r²SCAN with spin–orbit coupling run on Li2MnBr6 (P-31m, trigonal) finished: Br orbital moment for magnetization along the c axis = 0.011 μB, orbital moment μ_L of Br with magnetisation parallel to [1 −1 0] = 0.012 μB
r²SCAN+rVV10 with HSE06 band edges run on InSb2S4Cl (C2/m, monoclinic), Mn replacing In (Mn(In)), in the growth that favours it most finished: formation energy at the VBM for charge state +1 = -0.08 eV, formation energy at the VBM for charge state 0 = 0.56 eV
HSE run on rhombohedral LaAlO3 (R-3c), Sr on La's site next to Sr on La's site finished: binding energy E_b (E_F at midgap, isolated defects minus complex) = -0.12 eV, binding energy E_b (E_F at the CBM, isolated defects minus complex) = -0.12 eV
r²SCAN with HSE06 band edges run on HfZr3O8 (P1, triclinic), Nb replacing Zr (Nb(Zr)), site 1a at 0.53 1.0 0.5, in the growth that favours it most finished: formation energy at the VBM for charge state +1 = -3.46 eV, formation energy at the VBM for charge state 0 = 0.50 eV, formation energy at the VBM for charge state -1 = 4.89 eV
r²SCAN run on CrB-type YGe, single Ge ↔ Y site swap, charge: 0 finished: formation energy of a close antisite pair = 4.66 eV
r²SCAN+rVV10 with HSE06 band edges run on L-SbOF, antisite O on the F sublattice (O(F)), in the growth that favours it most finished: formation energy at the VBM for charge state 0 = 1.61 eV, formation energy at the VBM for charge state -1 = 2.57 eV
r²SCAN with HSE06 band edges run on Sr2NF (Fd-3m, cubic), O replacing F (O(F)), in the growth that favours it most (remark: further charges may be stable) finished: formation energy ΔE_f with the Fermi level at the center of the bandgap = 0.54 eV
r²SCAN run on Ba6IrPd2 (Pnnm) finished: magnitude of e²qQ/h at the Pd site = 13.2 MHz, highest ν_NQR(Pd) = 3.79 MHz
r²SCAN+rVV10 run on KHgRhCl6 (P-31c, trigonal) finished: magnitude of e²qQ/h at the Hg site = 83.3 MHz, highest ν_NQR(Hg) = 41.7 MHz
r²SCAN run on Sc2Pt2Zn3 (C2/m) finished: electric field gradient V_zz at Pt = 16.3 ×10²¹ V/m², EFG asymmetry (Pt) = 0.05
B3LYP run on tenorite (CuO) finished: Cu spin magnetic moment m_s = 0.67 μB; vs lab value: ordered moment 0.64 μB (for Cu)
r²SCAN with spin–orbit coupling run on YFe2Al2B (P4/mmm, tetragonal) finished: Fe orbital moment for magnetization along the c axis = 0.035 μB
r²SCAN run on La2HgO4 (C2/m, monoclinic) finished: electric field gradient V_zz at Hg = -70.0 ×10²¹ V/m², EFG asymmetry (Hg) = 0.09, magnitude of e²qQ/h at the Hg site = 655 MHz, highest ν_NQR(Hg) = 328 MHz
HSE run on lithium niobite (LiNbO2), missing O atom (v(O)) finished: E_c − ε(−1/−2) = 0.17 eV
r²SCAN run on CaMg2Pt2 (P4/mbm, tetragonal) finished: electric field gradient V_zz at Pt = -30.7 ×10²¹ V/m², EFG asymmetry (Pt) = 0.25
r²SCAN run on KSbB2O6 (Cc, monoclinic), at 300 K finished: upper cut-off frequency enclosing 90% of the integrated spectral thermal conductivity κ(ω) for 100 nm grains = 224 cm⁻¹
HSE06 with spin–orbit coupling run on Ag3InGa2Se6 (I-4, tetragonal), p-type transport finished: maximum power factor divided by relaxation time at 300 K = 5.3 ×10¹⁰ W/(m K² s), maximum power factor divided by relaxation time at 600 K = 15 ×10¹⁰ W/(m K² s), maximum power factor divided by relaxation time at 900 K = 24 ×10¹⁰ W/(m K² s)
r²SCAN run on Ni14IrGa (Amm2, orthorhombic) finished: electric field gradient V_zz at Ir = 5.19 ×10²¹ V/m², EFG asymmetry (Ir) = 0.28, magnitude of e²qQ/h at the Ir site = 102 MHz, highest ν_NQR(Ir) = 51.9 MHz
r²SCAN+rVV10 run on TlIrH2Cl8 (P-1, triclinic), 193Ir Mössbauer resonance finished: ΔE_Q(Ir) = -2.39 mm/s, electric field gradient V_zz at Ir = -15.5 ×10²¹ V/m², EFG asymmetry (Ir) = 0.06
HSE06 with spin–orbit coupling run on Sr2InTaO6 (I4/m, tetragonal), conduction-band electrons finished: Seebeck coefficient at 300 K and a carrier concentration of 1e+18 cm⁻³ = -500 μV/K, Seebeck coefficient at 300 K and a carrier concentration of 1e+19 cm⁻³ = -304 μV/K, Seebeck coefficient at 300 K and a carrier concentration of 1e+20 cm⁻³ = -129 μV/K, Seebeck coefficient at 300 K and a carrier concentration of 1e+21 cm⁻³ = -45 μV/K
r²SCAN run on YAu2Zn3 (P6/mmm, hexagonal) finished: electric field gradient V_zz at Au = -10.2 ×10²¹ V/m², EFG asymmetry (Au) = 0.00, magnitude of e²qQ/h at the Au site = 134 MHz, highest ν_NQR(Au) = 67.2 MHz
r²SCAN with spin–orbit coupling run on CrNi9Sn2 (P4/mmm) finished: Cr orbital moment for magnetization along the c axis = -0.001 μB, orbital moment of Cr for a-axis magnetisation = 0.004 μB
r²SCAN run on Y2SnN (P6_3/mmc, hexagonal) finished: T_vis of a 10 nm film = 30 %
r²SCAN+rVV10 run on NaLiOsBr6 (P-31c) finished: electric field gradient V_zz at Os = 35.4 ×10²¹ V/m², EFG asymmetry (Os) = 0.07, magnitude of e²qQ/h at the Os site = 737 MHz, highest ν_NQR(Os) = 369 MHz
r²SCAN with spin–orbit coupling run on BaAgScSe2S (Cmcm, orthorhombic) finished: Seebeck coefficient S_a of the undoped material at 600 K = -46 μV/K
r²SCAN with spin–orbit coupling run on LiAc2RuO6 (C2/m, monoclinic) finished: orbital magnetic moment of ruthenium with spins along [0.14 1 0.59] = -0.006 μB, orbital magnetic moment of ruthenium with spins along [1 −0.28 0.99] = -0.003 μB
r²SCAN with HSE06 band edges run on Ba2Si3O8 (P2_1/c, monoclinic), missing O atom (v(O)), site 4e at 0.23 0.23 0.48 (remark: further charges may be stable) finished: ε(+1/0) − E_v = 3.08 eV, E_c − ε(+1/0) = 3.22 eV
r²SCAN with spin–orbit coupling run on MnCu4Zn (C2/m, monoclinic) finished: anisotropy constant K = 0.0079 MJ/m³, E_MCA = 0.0036 meV per magnetic atom
r²SCAN with spin–orbit coupling run on Ni14RhCu (Amm2, orthorhombic) finished: orbital magnetic moment of rhodium with spins along the b axis = 0.037 μB, Rh orbital moment for magnetization along the c axis = 0.045 μB
r²SCAN run on SrIrO3 (C2/c) finished: electric field gradient V_zz at Ir = 7.19 ×10²¹ V/m², EFG asymmetry (Ir) = 0.19
r²SCAN+rVV10 run on Ba2RhPtBi4 (Amm2, orthorhombic) finished: EFG asymmetry (Rh) = 0.06, electric field gradient V_zz at Pt = 2.73 ×10²¹ V/m², EFG asymmetry (Pt) = 0.14
r²SCAN+rVV10 run on La6ReI10 (P-1, triclinic) finished: calculated minimum direct band gap = 0.66 eV, calculated band gap with SOC = 0.55 eV